Compound	Symmetry	System	Functional	Calculated band gap [eV]	experimental value
Cd1 Se5 Zn4	No. 119	-	TPSSh	1.85	Cd0.2Zn0.8Se (alloy, zincblende, F-43m): band gap 2.37 eV (film, 300 K, spectroscopic ellipsometry)
Hf2TiS5Se	Cm	-	RS-DDH	1.07	-
BrF5	Cmc21	-	HSE06+D3(BJ)	5.80	-
wurtzite BeTe	-	-	r2SCAN	2.57	BeTe (F-43m): band gap 2.8 eV
ZrV5N6	P-3m1	-	r2SCAN	0.00	-
Pb1 Sn4 Te5	No. 12	-	HSE06	0.39	-
In1 N4 Sc1 Zr2	No. 65	-	HSE06	0.00	-
Ca1 La2 Zn1	No. 123	(100)-plane biaxial strain: +1.6%	PBEsol+D3(BJ)	0.00	-